Computed values

Crystal, Symmetry, Functional, Remark, V/N [Å^3/atom], observed
Fe3InSn2, "Cmmm, no. 65", DFT-r2SCAN, not the ground state, 18.2, -
BaSnF6, R-3m, DFT-PBEsol, -, 15.0, -
NbAu8, I4/mmm, DFT-PBEsol, -, 17.1, -
InB2As3, "Imm2, no. 44", PET-OMat-S (machine-learned potential), -, 18.0, -
Ce2Ru2Al, "Cmce, no. 64", MACE-MPA-0 (machine-learned potential), -, 20.4, -
ZrTeS4, "C2/m, no. 12", r²SCAN+D3(BJ), -, 23.7, -
CaTa2O6, "C2/m, no. 12", DFT-HSE06, -, 13.8, CaTa2O6 (Pnma): volume 12.41 Å³/atom (diffraction)
Y2RhSi2, "C2/m, no. 12", DFT-r2SCAN, -, 19.7, -
YSc3BiTe3, "Amm2, no. 38", DFT-r2SCAN, -, 27.0, -
EuCu2Al, "C2/m, no. 12", DFT-r2SCAN, -, 19.8, -
HfPdSb, "Pnma, no. 62", DFT-PBEsol, -, 18.9, -
ZrSnO4, "Pmma, no. 51", DFT-HSE06, -, 12.4, -
Sc6Cd5Si, "Cmmm, no. 65", r²SCAN+D3(BJ), -, 20.6, -
ordered Zr0.8Ti0.2Zn, "P4/mmm, no. 123", r²SCAN+D3(BJ)-ATM, -, 17.5, -
Pb2SnSTe2, "P3m1, no. 156", DFT-PBEsol, -, 29.8, -
Sc2Ru3Ni, R-3m, MACE-MPA-0 (machine-learned potential), -, 15.9, -
KAgF3, "Pm-3m, no. 221", SevenNet-l3i5 (machine-learned potential), -, 17.0, KAgF3 (Cmmm): volume 16.10 Å³/atom (diffraction)
MgAsP, Pna21, DFT-HSE06, -, 25.0, -
TiInAl2N4, Pm, PET-OMat-S (machine-learned potential), -, 12.4, -
SnPb5SeTeS4, "Pm, no. 6", DFT-r2SCAN, -, 28.8, -
monoclinic wolframite-type CuWO4, -, DFT-r2SCAN, not the ground state, 10.9, CuWO4 (P-1): volume 11.02 Å³/atom (diffraction)
Fe5Co, P-1, MEAM (force field), -, 11.7, -
Cu2AgInP2O8, C2/m, DFT-PBEsol, -, 12.2, -
IrO2, P42/mnm, DFT-PBEsol, -, 10.6, volume 10.68 Å³/atom (diffraction)